Simulation summary

Compound & Space group & System & experimental value & Method & Remark & Result \\
\hline
NaFeClBr$_{3}$ & P1 & - & - & HSE & - & maximum spin magnetic moment on a single atom 3.951 Bohr magnetons \\
MnGe3SSe3 & Cm & - & - & GGA-PBEsol & not the ground state & formation energy from the elements -0.25 eV atom⁻¹ \\
TaMnNi$_{5}$Rh intermetallic & Pmmm & - & - & MS1 & - & density of states within about 0.2 eV of the Fermi energy 0.593 states/eV per atom; spin polarisation near the Fermi level -37.98 %; maximum spin magnetic moment on a single atom 3.802 Bohr magnetons \\
Ba$_{4}$Cu$_{2}$S$_{5}$O & C2/m & - & - & SevenNet-0 (machine-learned potential) & - & formation energy from the elements -1.51 eV atom⁻¹ \\
Si$_{5}$P & - & nanosheet & - & GGA-PBEsol & - & calculated energy band gap 0.00 eV \\
C$_{3}$H$_{12}$AlN & R3m & 2 GPa & - & HSE06+D3 & - & unit cell dimension a 8.779 angstrom; c-axis lattice parameter 6.229 angstrom; ρ 1.068 g cm⁻³; mean NN distance 1.229 angstrom; smallest first-neighbour distance of nitrogen 1.468 angstrom; d$_{max}$ from N to its first coordination shell 1.468 angstrom \\
Cd$_{4}$Mg$_{3}$S$_{6}$Se & R3m & - & - & GGA-PBEsol & - & calculated energy band gap 1.10 eV \\
Y$_{2}$IrCo$_{3}$ intermetallic & R-3m & - & - & PET-OMat-S (machine-learned potential) & - & Voigt–Reuss–Hill shear modulus 42.29 GPa; isotropic Young's modulus in the Voigt–Reuss–Hill (VRH) scheme 112.7 GPa; C$_{11}$ 183.9 GPa; C$_{12}$ 98.40 GPa; C$_{13}$ 79.96 GPa; C$_{33}$ 141.9 GPa \\
barium scandium selenide Ba$_{2}$ScSe$_{4}$ & I4/mmm & - & - & r²SCAN & doubtful: the average over energy may be far from the value at the Fermi level itself, and can even change the other way & density of states within about 0.2 eV of the Fermi energy 1.032 states/eV per atom \\
molybdenum rhenium tin sulfide Mo$_{2}$ReSnS$_{8}$ & Amm2 & - & - & r2SCAN+D3(BJ) & doubtful: it includes the strain energy of another functional's geometry & formation energy from the elements -0.55 eV atom⁻¹ \\
Cu$_{5}$Au$_{5}$Sn$_{2}$ intermetallic & P2 & 10 GPa & - & r²SCAN & - & density of states within about 0.4 eV of the Fermi energy 0.265 states/eV per atom \\
CaPtGa$_{6}$ intermetallic & P4/mmm & - & - & GGA-PBEsol & - & calculated energy band gap 0.00 eV \\
gamma-GeTe & - & 4 GPa & - & r2SCAN+rVV10 & - & d$_{max}$ from Ge to its first coordination shell 2.908 angstrom; volume strain ε$_{V}$ -8.546 % \\
cesium lithium iridium oxide Cs$_{2}$LiIrO$_{6}$ & Fm-3m & - & - & TASK & doubtful & hole effective mass (harmonic mean over directions) 7.455 mₑ \\
Ge₄SSeTe₂ & C2/m, monoclinic & - & - & r²SCAN & doubtful: the gap is so narrow that the bands may be inverted & hole effective mass (harmonic mean over directions) 0.027 mₑ \\
C$_{22}$H$_{14}$N$_{2}$ & P2$_{1}$/c & 2 GPa & C22H14N2 (P21/c) at ambient pressure: volume = 9.59 Å³/atom (293 K, diffraction) & MACE-MPA-0+D3(BJ) (machine-learned potential) & - & volume per atom 8.7 Å³/atom \\
Al$_{3}$B$_{2}$Sb$_{3}$As$_{2}$ & R3m & - & - & PET-MAD-S 1.6 (machine-learned potential) & - & formation energy from the elements 0.06 eV atom⁻¹ \\
InGeP & R3m & - & - & HSE & - & volume per atom 23.2 Å³/atom \\
BaSr$_{2}$CaMg$_{4}$Co$_{4}$Sn$_{8}$ & I4/mmm & - & - & r²SCAN & - & ρ 5.649 g cm⁻³; mean NN distance 2.661 angstrom; unit cell dimension a 7.006 angstrom; c-axis lattice parameter 19.59 angstrom; average nearest-neighbor distance at the 2-coordinate Sn site 2.482 angstrom \\
CuCo$_{2}$Al$_{3}$ intermetallic & I4/mmm & - & - & r²SCAN & - & formation energy from the elements -0.42 eV atom⁻¹ \\
Ta2MoO8 & Cmm2 & - & - & SevenNet-l3i5 (machine-learned potential) & - & volume per atom 14.3 Å³/atom \\
V$_{11}$Mo intermetallic & Immm & - & - & LDA & - & density of states within about 0.4 eV of the Fermi energy 1.534 states/eV per atom \\
magnesium gallium aluminum oxide Mg$_{2}$GaAl$_{3}$O$_{8}$ & R3m & biaxial ε$_{∥}$ = -2.4%, (10-10) plane & - & SevenNet-l3i5 (machine-learned potential) & - & E$_{strained}$ − E$_{unstrained}$ 12.80 meV/atom; average in-plane stress (tensile positive) -8.833 GPa \\
Ni4Rh5Zn & P4/mmm & - & - & LDA & - & density of states within about 0.2 eV of the Fermi energy 1.515 states/eV per atom \\
manganese palladium platinum oxide MnPdPtO$_{6}$ & P-31c & - & - & r2SCAN+rVV10 & - & calculated energy band gap 1.19 eV \\
strontium nitride SrN$_{6}$ & P2$_{1}$/m & - & - & SOGGA11-X & - & calculated energy band gap 6.99 eV \\
titanium sulfide TiS & P-6m2 & biaxial ε$_{∥}$ = +2.4%, (11-20) plane & - & r²SCAN & - & strain component in the direction normal to (11-20) -1.475 % \\
NbMnCoPt intermetallic & Pmmm & - & - & LDA & - & volume per atom 12.8 Å³/atom \\
C3H7PO2 & P-1 & - & - & HSE06+D3 & - & calculated lowest direct band-gap energy E$_{dir}$ 5.739 eV; hole effective mass (harmonic mean over directions) 2.677 mₑ \\
C$_{10}$H$_{12}$P$_{2}$O$_{4}$ & P-1 & - & - & HSE06+D3 & - & calculated lowest direct band-gap energy E$_{dir}$ 4.896 eV \\
InS & Pnnm & +1% uniaxial strain along [001] & unstrained InS (orthorhombic, Pnnm): band gap = 1.9 eV & GGA-PBEsol & doubtful: it relaxed to a cell whose proportions differ from the given one's by over 8% & calculated energy band gap 0.80 eV \\
Cu$_{2}$HgTiSeTe$_{3}$ & Cm & - & - & rev-vdW-DF2 & - & density of states within about 0.2 eV of the Fermi energy 0.120 states/eV per atom \\